Simulation summary

In the lab, NiCrO4 (Cmcm) shows a volume of 11.51 Å³/atom (diffraction).
Task: estimate the r2SCAN result for nickel chromate (Cmcm, #63).
Answer: V/N 11.3 Å³ per atom